Within PBEsol, Ca2TiSnO6 (I4/m) is found to have a volume per atom of 11.8 Å³ per atom.
Hf2TiMoO8 (P2/m, No. 10) was studied in SevenNet-l3i5 (machine-learned potential), where its volume per atom equals 12.1 Å³ per atom.
Within PET-OMat-S (machine-learned potential), TaTiSi4 (F222, No. 22) (under an applied pressure of 2.5 GPa) is found to have a volume per atom of 14.2 Å³ per atom.
Experimentally, Mo (Im-3m) has a volume of 15.58 Å³/atom (diffraction). Mo (molybdenum) was studied in PBE, where its volume per atom equals 15.8 Å³ per atom.